DFT results

Q: What does DFT (PBEsol) give for TiMo3Si2C6 (P3m1) (+1.5% uniaxial strain along [0001], other dimensions held)?
A: The theoretical band-gap energy is 0.00 eV.

Task: estimate the WC result for Hf2NiGa (P4/mmm).
Answer: near-Fermi-level density of states (DOS, window half-width ≈ 0.2 eV) 0.854 states/eV per atom and ⟨v<sub>F</sub>⟩ 3.151 10⁵ m/s

Q: What does PET-OMAD-S (machine-learned potential) give for Ba2AuAs (R-3m)?
A: The Debye temperature Θ<sub>D</sub> from the average sound velocity is 136.7 K.

Task: estimate the MACE-MPA-0 (machine-learned potential) result for monoclinic SrRu<sub>2</sub>S<sub>4</sub>O<sub>2</sub> (No. 5) (+2% (001) biaxial strain) (remark: doubtful: it relaxed to a cell whose proportions differ from the given one's by over 8%).
Answer: lowest zone-centre optic mode frequency (negative when imaginary) -41.29 cm-1

Q: What does r2SCAN+SOC give for orthorhombic Ba<sub>4</sub>P<sub>2</sub>O (No. 64) (-1% (001) biaxial strain)?
A: The strain energy E<sub>s</sub> is 1.211 meV atom⁻¹ and the average in-plane stress (tensile positive) is -0.614 GPa.

Q: What does r2SCAN meta-GGA give for GaAl5P5Sb (P3m1)?
A: The mean atomic volume is 21.8 Å³ per atom.

Q: What does DFT (PBEsol) give for cubic Ba<sub>2</sub>ZrHfO<sub>6</sub> (No. 225)?
A: The mean atomic volume is 14.5 Å³ per atom.

Task: estimate the PET-MAD-S 1.6 (machine-learned potential) result for tetragonal Mg<sub>4</sub>AuCu (No. 97).
Answer: G<sub>H</sub> 21.77 GPa, Young's modulus (Voigt–Reuss–Hill average) 58.14 GPa, single-crystal elastic constant C11 73.56 GPa, single-crystal elastic constant C12 60.57 GPa, single-crystal elastic constant C13 38.00 GPa and single-crystal elastic constant C33 109.5 GPa

Task: estimate the HSE06 hybrid DFT result for tetragonal Cs<sub>5</sub>AgCl<sub>4</sub> (No. 139) (under uniaxial strain of +1.6% in the [001] direction).
Answer: theoretical band-gap energy 1.88 eV

Task: estimate the DFT-LDA result for cubic NaCaP (No. 216) (remark: without LO-TO splitting).
Answer: highest Γ-point phonon frequency 244 cm-1

Task: estimate the MACE-MPA-0 (machine-learned potential) result for tetragonal AuZn<sub>4</sub> (No. 139).
Answer: incompressibility 80 GPa

As measured, YZn (Pm-3m) at ambient pressure has a volume of 22.90 Å³/atom (diffraction).
Task: estimate the r2SCAN meta-GGA result for B2 YZn (Pm-3m) (at 2 GPa).
Answer: mean atomic volume 21.9 Å³ per atom